Computed values

Q: What does TASK give for barium calcium tungstate (#87)?
A: The theoretical energy band gap is 3.91 eV.
Experiment gives Ba2CaWO6 (I4/m) an optical gap of 3.6 eV (at room temperature, from the onset of optical absorption).

Task: estimate the r2SCAN result for SrAg3Sb2 (C2/m) (no spin).
Answer: theoretical energy band gap 0.00 eV

Task: estimate the HSE06 result for La$_{4}$N$_{3}$S (#166).
Answer: theoretical energy band gap 0.00 eV

Task: estimate the HSE06 result for K$_{2}$AsH (#63).
Answer: theoretical energy band gap 1.85 eV

Task: estimate the HSE06 result for cesium pentafluorotellurate(IV) (#62).
Answer: theoretical energy band gap 6.44 eV

Task: estimate the HSE06 result for Ca$_{7}$CuNb$_{8}$F$_{48}$ (#2).
Answer: theoretical energy band gap 0.00 eV

Q: What does HSE06 give for Rb$_{2}$Sn$_{2}$O$_{3}$ (#166)?
A: The theoretical energy band gap is 1.66 eV.

Task: estimate the HSE06 result for Y$_{2}$MnFeO$_{6}$ (#14).
Answer: theoretical energy band gap 1.70 eV

Task: estimate the r²SCAN+rVV10 result for YInTe2 (R-3m).
Answer: theoretical energy band gap 0.00 eV

Task: estimate the HSE06 result for MgTeO$_{4}$ (#63).
Answer: theoretical energy band gap 3.60 eV

Q: What does r²SCANh give for YHf$_{5}$N$_{4}$ (#12)?
A: The theoretical energy band gap is 0.00 eV.

Task: estimate the r2SCAN result for SrIn2O4 (Fd-3m).
Answer: theoretical energy band gap 2.39 eV
In the lab, SrIn2O4 (tunnel structure, Pnma) shows a band gap of 3.6 eV.

Q: What does HSE06 give for Cd$_{2}$Sn$_{2}$Sb$_{3}$P (#5)?
A: The theoretical energy band gap is 0.35 eV.

Task: estimate the HSE06+D3 result for Ga$_{4}$SnSb$_{2}$Te (#82).
Answer: theoretical energy band gap 0.74 eV

Task: estimate the r2SCAN result for rubidium metaphosphate (#14).
Answer: theoretical energy band gap 6.06 eV

Task: estimate the HSE06 result for MgHg$_{2}$ZnTe$_{4}$ (#82).
Answer: theoretical energy band gap 1.33 eV

Q: What does r²SCAN+rVV10 give for LiIn$_{2}$PSe$_{2}$ (#119)?
A: The theoretical energy band gap is 1.46 eV.

Task: estimate the G0W0 with spin-orbit coupling result for Mg$_{2}$CdSe$_{3}$ (#9).
Answer: theoretical energy band gap 3.39 eV

Task: estimate the HSE06 result for AgZn$_{2}$GaS$_{4}$ (#121).
Answer: theoretical energy band gap 2.77 eV

Task: estimate the r2SCAN result for Ta3N (R-3m).
Answer: theoretical energy band gap 0.00 eV

Q: What does G0W0 with spin-orbit coupling give for Ag$_{2}$CdGeTe$_{4}$ (#82)?
A: The theoretical energy band gap is 0.59 eV.

Task: estimate the DD-RSH-CAM with spin-orbit coupling result for Ca$_{3}$MgTe$_{4}$ (#123).
Answer: theoretical energy band gap 2.11 eV

Q: What does HSE06 give for Ni2Ge3O8 (C2/m)?
A: The theoretical energy band gap is 4.15 eV.

Task: estimate the r2SCAN result for Pt$_{3}$Sn$_{2}$ (#194).
Answer: theoretical energy band gap 0.00 eV